hybrid DFT (HSE06) gives the barium iridium oxide Ba2IrO4 in I4/mmm (uniaxially strained by -0.5% along [110]) a calculated bandgap energy of 0.00 eV. Experimentally, Ba2IrO4 (I4/mmm) has a band gap of 0.11 eV (film, 295 K, optical absorption edge).